Simulation summary

Calculations on Al3As2GaP2 (Cmm2, No. 35) with PET-OMAD-S (machine-learned potential) yield a volume of 21.6 Å³ per atom.

When GeNi (Pnma) is measured, the volume is 13.40 Å³/atom (diffraction). Calculations on GeNi (Pmmn, No. 59) with PBEsol yield a volume of 12.8 Å³ per atom.

Calculations on WF3 (C2/m) (+0.8% biaxial strain in the (001) plane) with r2SCAN+rVV10 yield a volume of 11.7 Å³ per atom.

In experiments on unstrained AlSb (F-43m), the volume is 28.86 Å³/atom (diffraction). With PBEsol, we obtain for AlSb (F-43m, No. 216) ((001)-plane biaxial strain: -3.6%) a volume of 28.2 Å³ per atom.

With PET-OMAD-S (machine-learned potential), we obtain for HgSb4Sn2Zn (I-4, No. 82) a volume of 32.5 Å³ per atom.

In experiments on CNb (Fm-3m), the volume is 11.16 Å³/atom (diffraction). With LDA, we obtain for rock-salt CNb a volume of 11.0 Å³ per atom.

With r2SCAN+D3(BJ), we obtain for CdHgS4Zn2 (R3m, No. 160) (-3% axial strain in the [11-20] direction) a volume of 21.9 Å³ per atom.

Experimentally, LaNbO4 (C2/c) has a volume of 13.85 Å³/atom (diffraction). Calculations on t-LaNbO4 with HSE06 yield a volume of 14.1 Å³ per atom.

With SOGGA11, we obtain for In2MoO8Te (Cmmm, No. 65) a volume of 13.1 Å³ per atom.

With PBEsol, we obtain for NPtV3 (Pm-3m, No. 221) a volume of 11.8 Å³ per atom.

Calculations on CoCuW (Imm2, No. 44) with HSE06 yield a volume of 12.3 Å³ per atom.

Calculations on Au6Fr2SSe3 (Cm, No. 8) with PET-MAD-S 1.6+D3(BJ) (machine-learned potential) (remark: doubtful: it relaxed to a cell whose proportions differ from the given one's by over 8%) yield a volume of 29.8 Å³ per atom.

In the lab, Na2Se (Fm-3m) shows a volume of 26.31 Å³/atom (diffraction). With TPSS, we obtain for antifluorite Na2Se a volume of 26.7 Å³ per atom.

With r²SCAN, we obtain for BrKO6Pd (P312, No. 149) a volume of 14.5 Å³ per atom.

Experiment gives AgAlO2 (P63/mmc) at ambient pressure a volume of 11.09 Å³/atom (diffraction). With r2SCAN+rVV10, we obtain for alpha-AgAlO2 (at p = 6 GPa) a volume of 10.6 Å³ per atom.

With SOGGA, we obtain for Mo3Pt2W3 (P-4m2, No. 115) a volume of 15.1 Å³ per atom.

Calculations on AlCuMg (Imma, No. 74) (at p = 5 GPa) with r²SCAN yield a volume of 14.8 Å³ per atom.

Calculations on AlCuSeTe (I212121, No. 24) with PBEsol yield a volume of 24.0 Å³ per atom.

With PBEsol, we obtain for ZnAl2SnP4 (I-42m) a volume of 21.3 Å³ per atom.

With PET-MAD-S 1.6+D3(BJ) (machine-learned potential), we obtain for BiCl6Rh (C2, No. 5) a volume of 26.1 Å³ per atom.

Calculations on AuBr4Tl (C2/m, No. 12) with r2SCAN+rVV10 yield a volume of 32.4 Å³ per atom.

With PET-OMAD-S (machine-learned potential), we obtain for RuSi2Y2 (P4/mbm, No. 127) a volume of 18.6 Å³ per atom.

Calculations on BiGaO3 (Cm, No. 8) (at p = 6 GPa) with SevenNet-0+D3(BJ) (machine-learned potential) yield a volume of 12.3 Å³ per atom.

With LAK, we obtain for Mo2P3 (P-6m2, No. 187) a volume of 16.0 Å³ per atom.

Calculations on AsIn4N2P (I-4, No. 82) with r2SCAN+D3(BJ)-ATM+SOC yield a volume of 20.3 Å³ per atom.

Calculations on NaLiZnPbSe4 (Pc) with HSE06 yield a volume of 28.0 Å³ per atom.

With SOGGA, we obtain for Pt3AuZn2 (P4/mmm) a volume of 14.5 Å³ per atom.

Calculations on AuBaGeSi2 (I4mm, No. 107) with SevenNet-0 (machine-learned potential) yield a volume of 22.0 Å³ per atom.

Calculations on BN3Sc2 (C2/m, No. 12) with r²SCAN yield a volume of 10.8 Å³ per atom.

Experiment gives AlGeLa (I41md) a volume of 23.23 Å³/atom (diffraction). With PET-OMat-S (machine-learned potential), we obtain for AlGeLa (P63/mmc, No. 194) a volume of 23.7 Å³ per atom.

Calculations on MoS3 (Imma, No. 74) ((001)-plane biaxial strain: +1%) with CHGNet 0.3.0 (machine-learned potential) yield a volume of 19.3 Å³ per atom.

With LDA, we obtain for AsBiIn2 (I-42d, No. 122) a volume of 31.4 Å³ per atom.